Calculated properties

Formula, Space group, Case, Functional, Volume [Å³/atom], observed
TeOBr2I2, "C2/m, monoclinic", -, rVV10, 31, -
CdHg5S2Te4, P3m1, -, Stillinger-Weber (force field), 31, -
w-BN, "P6_3mc, hexagonal", uniaxial strain ε = -1.2% along [11-20], GFN1-xTB (tight binding), 6, unstrained BN (F-43m): volume = 5.91 Å³/atom (diffraction)
ZnMg3RbPAs2, "Pmm2, orthorhombic", -, r²SCAN, 24, -
Ca2Br7Cl, P1, -, optB88-vdW, 31, -
CdAu2GeTe4, "I-42m, tetragonal", -, GGA-PBEsol, 31, -
Hf3Ge, "Pm-3m, cubic", -, PET-MAD-S 1.6 (machine-learned potential), 20, -
ordered Si0.75Ge0.25O2, "P1, triclinic", -, r²SCAN, 16, -